{"formula": "Au4In2Sb", "sg": "R-3m", "xc": "N12", "density of states within about 0.2 eV of the Fermi level [states/eV per atom]": 0.402}
{"formula": "trigonal MgPbSe3Sn(11-20) surface", "sg": "P3m1", "case": "4.1 Å film", "xc": "HSEsol", "calculated smallest direct gap [eV]": 2.670}
{"formula": "orthorhombic Au3LaPt", "sg": "Imm2", "xc": "PET-MAD-S 1.6 (machine-learned potential)", "energy of formation [eV/atom]": -0.61}
{"formula": "LaPdSi", "sg": "P213", "xc": "DFT (PBEsol)", "density of states within about 0.4 eV of the Fermi level [states/eV per atom]": 0.563}
{"formula": "tetragonal Co8Mo(001) surface", "sg": "I4/mmm", "case": "5.2 Å film", "xc": "BEEF-vdW", "remark": "doubtful", "work function [eV]": 4.86}
{"formula": "tetragonal AsCaNi2Si(100) surface", "sg": "I4mm", "case": "4.0 Å film", "xc": "r2SCAN+rVV10", "density of states within about 0.2 eV of the Fermi level [states/eV per atom]": 0.687}
{"formula": "Al2SeSTe", "sg": "Cc", "xc": "r2SCAN meta-GGA", "elastic Debye temperature [K]": 266.5}
{"formula": "Cu2Al3", "sg": "P-3m1", "case": "(11-20) surface, 8.2 Å film", "xc": "HISS", "work function [eV]": 4.56}
{"formula": "hexagonal SiTaV", "sg": "P-62m", "xc": "PBEsol+SOC", "density of states within about 0.4 eV of the Fermi level [states/eV per atom]": 0.848, "largest spin moment on one atom [μB]": 0.633, "largest orbital moment on one atom, in size [μB]": 0.043}
{"formula": "tetragonal Bi2CuO4", "sg": "I4/mmm", "lab value": "Bi2CuO4 (P4/ncc): volume = 14.96 Å³/atom (75 K, diffraction)", "xc": "r2SCAN meta-GGA", "volume [Å³/atom]": 13.7}
{"formula": "cubic Al2MnV(110) surface", "sg": "F-43m", "case": "8.3 Å film", "xc": "r2SCAN meta-GGA", "remark": "doubtful", "calculated band gap [eV]": 0.00}
{"formula": "SrZn2Al6", "sg": "P4/mmm", "xc": "GAM", "density of states within about 0.4 eV of the Fermi level [states/eV per atom]": 0.424}
{"formula": "monoclinic BS5Y6", "sg": "C2/m", "case": "neutral vacant sulfur site (site 1 of 3), 36-atom cell, from the pure elements", "xc": "HSE06 hybrid DFT", "remark": "doubtful: it includes the strain energy of another functional's geometry", "defect formation energy [eV]": 4.56}
{"formula": "tetragonal CuMg2Sc", "sg": "P4mm", "case": "neutral vacant copper site, 32-atom cell, from the pure elements", "xc": "OFR2", "remark": "doubtful: it includes the strain energy of another functional's geometry", "defect formation energy [eV]": 1.08}
{"formula": "tetragonal Co2CrZn2", "sg": "I4/mmm", "case": "neutral antisite cobalt on the chromium sublattice, 25-atom cell, from the pure elements", "xc": "DFT-LDA", "remark": "doubtful: it includes the strain energy of another functional's geometry", "defect formation energy [eV]": 0.20}
{"formula": "tetragonal IrPtSc2(110) surface", "sg": "P4/mmm", "case": "4.5 Å film", "xc": "HSE06 hybrid DFT", "calculated band gap [eV]": 0.00}
{"formula": "monoclinic CuS4SrTa", "sg": "P2_1/m", "xc": "DFT (PBEsol)", "elastic Debye temperature [K]": 151.3}
{"formula": "hexagonal AgIn2Ni3", "sg": "P-6m2", "case": "neutral vacant nickel site, 36-atom cell, from the pure elements", "xc": "r2SCAN meta-GGA", "defect formation energy [eV]": 0.94}
{"formula": "Pt3Se4Te2", "sg": "R3", "case": "Br substituting for Te (site 2 of 2), 1 in 8", "xc": "optB88-vdW", "density of states within about 0.4 eV of the Fermi level [states/eV per atom]": 0.363}
{"formula": "trigonal Co2Fe7(10-10) surface", "sg": "P-3m1", "case": "3.4 Å film", "xc": "HSE03", "net moment [μB/atom]": 2.80}
{"formula": "tetragonal FeIr6W", "sg": "P4/mmm", "case": "platinum on the iridium site (site 2 of 2), 1 in 24", "xc": "PBEsol+DMFT", "largest lasting moment of a d shell in the paramagnet [μB]": 2.498, "largest instantaneous moment of a d shell [μB]": 2.762}
{"formula": "cementite-type CCr3(010) surface", "case": "6.6 Å film", "xc": "DFT (PBEsol)", "work function [eV]": 4.16}
{"formula": "trigonal C4NbSi2W", "sg": "P3m1", "case": "neutral vacant silicon site (site 1 of 2), 32-atom cell, from the pure elements", "xc": "HSE06 hybrid DFT", "remark": "doubtful: it includes the strain energy of another functional's geometry", "defect formation energy [eV]": 6.62}
{"formula": "La4SbAs2Te", "sg": "P2/m", "xc": "optB88-vdW", "density of states within about 0.4 eV of the Fermi level [states/eV per atom]": 0.297}